Crystal  Symmetry  Functional  Result  experiment
BaAg₄Al₄  I422  r²SCAN  maximum phonon frequency ω_max at the Gamma point (no NAC) 358 cm⁻¹; lowest optic-mode frequency ω_opt,min -30 cm⁻¹  -
RbPrSe₄  C2  r2SCAN+rVV10  maximum phonon frequency ω_max at the Gamma point (no NAC) 222 cm⁻¹; wavenumber of the most intense Raman band 222 cm⁻¹; differential Raman cross-section per unit volume of the most intense peak above 50 cm⁻¹ 400852 10⁻⁹ per cm and steradian; integrated intensity of the strongest Raman mode normalized to the total spectral area 66 %; Raman efficiency summed over all non-longitudinal modes above 50 cm⁻¹ 611670 10⁻⁹ per cm and steradian  -
CaPr3Zn2  P4/mmm  r²SCAN  maximum phonon frequency ω_max at the Gamma point (no NAC) 134 cm⁻¹; lowest optic-mode frequency ω_opt,min 51 cm⁻¹; vibrational frequency of calcium moving in phase with its own copies 102 cm⁻¹  -
stannic sulfate (Sn(SO₄)₂)  P-3  r2SCAN+rVV10  maximum phonon frequency ω_max at the Gamma point (no NAC) 1420 cm⁻¹; Raman shift of the strongest line from 120 to 400 cm⁻¹ 357 cm⁻¹; Raman scattering efficiency of the strongest peak in the 120–400 cm⁻¹ range 278.7 10⁻⁹ per cm and steradian; integrated intensity of the strongest Raman peak between 120 and 400 cm⁻¹ relative to the whole spectrum 53 %; combined scattering efficiency of all Raman peaks from 120 to 400 cm⁻¹ (longitudinal optical phonons omitted) 345.0 10⁻⁹ per cm and steradian  -
Sc₂Pt₆Zn₁₁  R-3m  r²SCAN  maximum phonon frequency ω_max at the Gamma point (no NAC) 266 cm⁻¹; lowest optic-mode frequency ω_opt,min -19 cm⁻¹  -
CuTiO3  P-1  r2SCAN+U  maximum phonon frequency ω_max at the Gamma point (no NAC) 735 cm⁻¹  -
CaV₄O₁₁  C2/m  r²SCAN  maximum phonon frequency ω_max at the Gamma point (no NAC) 1084 cm⁻¹; Raman shift of the strongest line from 120 to 400 cm⁻¹ 168 cm⁻¹; Raman scattering efficiency of the strongest peak in the 120–400 cm⁻¹ range 704.0 10⁻⁹ per cm and steradian; integrated intensity of the strongest Raman peak between 120 and 400 cm⁻¹ relative to the whole spectrum 24 %; combined scattering efficiency of all Raman peaks from 120 to 400 cm⁻¹ (longitudinal optical phonons omitted) 1432.7 10⁻⁹ per cm and steradian  -
Dy₆WO₁₂  P2₁/c  r²SCAN  maximum phonon frequency ω_max at the Gamma point (no NAC) 846 cm⁻¹  -
LaNiO₂(O₂)  P-1  r2SCAN+U  maximum phonon frequency ω_max at the Gamma point (no NAC) 877 cm⁻¹; fraction of the total IR intensity in the strongest line 39 %; integrated molar absorption coefficient of the strongest IR line 1336 km/mol per formula unit; volume-normalized sum of all IR mode intensities 44.39 km/mol per Å³; strongest IR peak wavenumber 603 cm⁻¹  -
molybdenum oxide tetrafluoride (MoOF₄)  P4/n  r²SCAN  maximum phonon frequency ω_max at the Gamma point (no NAC) 973 cm⁻¹; Raman shift of the strongest line from 700 to 1400 cm⁻¹ 969 cm⁻¹; Raman scattering efficiency of the strongest peak in the 700–1400 cm⁻¹ range 341.5 10⁻⁹ per cm and steradian; integrated intensity of the strongest Raman peak between 700 and 1400 cm⁻¹ relative to the whole spectrum 58 %; combined scattering efficiency of all Raman peaks from 700 to 1400 cm⁻¹ (longitudinal optical phonons omitted) 423.7 10⁻⁹ per cm and steradian  -
monoclinic aluminium niobate  -  r²SCAN  maximum phonon frequency ω_max at the Gamma point (no NAC) 935 cm⁻¹; Raman scattering efficiency of the strongest peak in the 120–400 cm⁻¹ range 61.6 10⁻⁹ per cm and steradian; integrated intensity of the strongest Raman peak between 120 and 400 cm⁻¹ relative to the whole spectrum 6 %; combined scattering efficiency of all Raman peaks from 120 to 400 cm⁻¹ (longitudinal optical phonons omitted) 246.5 10⁻⁹ per cm and steradian  -
Cu₂AlRhO₄  P-3m1  r2SCAN+U  maximum phonon frequency ω_max at the Gamma point (no NAC) 767 cm⁻¹; fraction of the total IR intensity in the strongest line 31 %; integrated molar absorption coefficient of the strongest IR line 1482 km/mol per formula unit; volume-normalized sum of all IR mode intensities 54.66 km/mol per Å³  -
BeCo₂N₂  Pm  r²SCAN  maximum phonon frequency ω_max at the Gamma point (no NAC) 951 cm⁻¹; lowest optic-mode frequency ω_opt,min 197 cm⁻¹; RMS phonon frequency 477 cm⁻¹  -
Dy2Ni3B6  Cmmm  r²SCAN  maximum phonon frequency ω_max at the Gamma point (no NAC) 939 cm⁻¹; lowest optic-mode frequency ω_opt,min 122 cm⁻¹; RMS phonon frequency 458 cm⁻¹  -
scheelite-type potassium tetraoxorhenate(VII)  -  r2SCAN+rVV10  maximum phonon frequency ω_max at the Gamma point (no NAC) 1000 cm⁻¹; Raman shift of the strongest line from 120 to 400 cm⁻¹ 346 cm⁻¹; Raman scattering efficiency of the strongest peak in the 120–400 cm⁻¹ range 71.4 10⁻⁹ per cm and steradian; integrated intensity of the strongest Raman peak between 120 and 400 cm⁻¹ relative to the whole spectrum 13 %; combined scattering efficiency of all Raman peaks from 120 to 400 cm⁻¹ (longitudinal optical phonons omitted) 195.3 10⁻⁹ per cm and steradian  -
hexagonal lanthanum(III) oxide  P-3m1  r²SCAN  maximum phonon frequency ω_max at the Gamma point (no NAC) 441 cm⁻¹; Raman shift of the strongest line from 120 to 400 cm⁻¹ 391 cm⁻¹; Raman scattering efficiency of the strongest peak in the 120–400 cm⁻¹ range 281.7 10⁻⁹ per cm and steradian; integrated intensity of the strongest Raman peak between 120 and 400 cm⁻¹ relative to the whole spectrum 55 %; combined scattering efficiency of all Raman peaks from 120 to 400 cm⁻¹ (longitudinal optical phonons omitted) 442.8 10⁻⁹ per cm and steradian  highest zone-centre phonon = 408 cm⁻¹ (single crystal, Raman spectroscopy)
Mg₂ScS₃  P-3m1  r2SCAN+rVV10  maximum phonon frequency ω_max at the Gamma point (no NAC) 385 cm⁻¹  -
BaPd4Sb3  Cmcm  r²SCAN  maximum phonon frequency ω_max at the Gamma point (no NAC) 203 cm⁻¹; lowest optic-mode frequency ω_opt,min 10 cm⁻¹; vibrational frequency of barium moving in phase with its own copies 74 cm⁻¹  -
Sc₂TaB₆  P6/mmm  r²SCAN  maximum phonon frequency ω_max at the Gamma point (no NAC) 829 cm⁻¹; lowest optic-mode frequency ω_opt,min 162 cm⁻¹; RMS phonon frequency 516 cm⁻¹  -
KSmO₂  I4₁/amd  r2SCAN+rVV10  maximum phonon frequency ω_max at the Gamma point (no NAC) 444 cm⁻¹  -
beta-C2S  -  r²SCAN  maximum phonon frequency ω_max at the Gamma point (no NAC) 992 cm⁻¹; strongest IR line intensity at 770–1250 cm⁻¹ normalized to the sum over the entire spectrum 15 %; band strength A of the most intense infrared absorption within 770–1250 cm⁻¹ 718 km/mol per formula unit; ΣI_IR/V (770–1250 cm⁻¹) 27.06 km/mol per Å³  -
La3Lu5Pd4  P4/mmm  r²SCAN  maximum phonon frequency ω_max at the Gamma point (no NAC) 136 cm⁻¹; lowest optic-mode frequency ω_opt,min 22 cm⁻¹; vibrational frequency of lanthanum moving in phase with its own copies 54 cm⁻¹  -
NaPd₃Hg₄Tl  P6/mmm  r²SCAN  maximum phonon frequency ω_max at the Gamma point (no NAC) 211 cm⁻¹; lowest optic-mode frequency ω_opt,min 36 cm⁻¹; vibrational frequency of sodium moving in phase with its own copies 76 cm⁻¹  -
TiNbN2  P4/mmm  r²SCAN  maximum phonon frequency ω_max at the Gamma point (no NAC) 534 cm⁻¹; lowest optic-mode frequency ω_opt,min 172 cm⁻¹; RMS phonon frequency 355 cm⁻¹  -